Benchmark for layered LiCrO2 (R-3m)

Bulk modulus. Calculations give 141 GPa with HSE06 hybrid DFT, 142 GPa with r2SCAN+rVV10, 138 GPa with r2SCAN+U, 142 GPa with r2SCAN+U+rVV10, 138 GPa with r2SCAN meta-GGA and 124 GPa with GGA-PBE. Measurements give 161 GPa.

Volume. Calculations give 8.67 Å³/atom with r2SCAN meta-GGA, 8.81 Å³/atom with GGA-PBE, 8.675 Å³/atom with GGA-PBEsol, 8.63 Å³/atom with r2SCAN+U+rVV10, 8.58 Å³/atom with r2SCAN+rVV10, 8.798 Å³/atom with vdW-DF-cx, 9.189 Å³/atom with PET-OMat-S (machine-learned potential), 8.73 Å³/atom with r2SCAN+U, 8.552 Å³/atom with SOGGA11, 8.68 Å³/atom with HSE06 hybrid DFT and 8.64 Å³/atom with r2SCANh. Experiment gives 8.76 Å³/atom (diffraction).

Highest zone-center phonon (calculated without LO-TO splitting). Calculations give 597 cm⁻¹ with r2SCAN+U. Experiment gives 589 cm⁻¹ (powder, Raman scattering at ambient conditions).

Lattice constant a. Calculations give 2.919 Å with r2SCAN meta-GGA. Experiment gives 2.9 Å (O3), 2.901 Å (diffraction) and 2.896 Å (layered).

Lattice constant c. Calculations give 14.27 Å with r2SCAN meta-GGA. Experiment gives 14.418 Å (powder XRD).

Curie-Weiss temperature. Calculations give -393 K with r2SCAN linear response. In the lab it is -570 K (α-NaFeO2 type).